{"formula": "α-Al2O3", "sg": "R-3c", "experimental value": "volume 8.50 Å³/atom (diffraction)", "xc": "PET-MAD-S 1.6 (machine-learned potential)", "average volume per atom [Å³ per atom]": 8.5}
{"formula": "tetragonal C2 Si1 Ti1", "sg": "No. 115", "xc": "PET-OMat-S (machine-learned potential)", "average volume per atom [Å³ per atom]": 12.0}
{"formula": "trigonal C3 N3 Nb2 Zr4", "sg": "No. 164", "case": "+3.6% uniaxial strain along [11-20], other dimensions held", "xc": "PBE", "N(E) within ~0.4 eV of EF [states/eV per atom]": 0.303}
{"formula": "monoclinic As4 S1 Sb2 Te8", "sg": "No. 12", "xc": "LDA", "calculated lowest direct band-gap energy E_dir [eV]": 0.306}
{"formula": "Mg5Zn2O7", "sg": "C2/m", "case": "-1.5% biaxial strain in the (100) plane", "xc": "PBE", "calculated lowest direct band-gap energy E_dir [eV]": 2.843}
{"formula": "defect chalcopyrite cadmium gallium telluride", "case": "+2% biaxial strain in the (100) plane, other dimensions held", "xc": "HSE06@PBE", "calculated lowest direct band-gap energy E_dir [eV]": 1.719}
{"formula": "monoclinic ordered Ge₀.₂₅Si₀.₇₅", "sg": "No. 6", "case": "-3% biaxial strain in the (001) plane", "xc": "PBE", "remark": "doubtful: the gap is so narrow that the bands may be crossed or inverted", "calculated lowest direct band-gap energy E_dir [eV]": 0.257}
{"formula": "wurtzite magnesium telluride", "case": "+2% biaxial strain in the (11-20) plane", "xc": "PBEsol", "remark": "without LO-TO splitting", "highest phonon wavenumber at q = 0 (without LO–TO splitting) [cm^-1]": 257}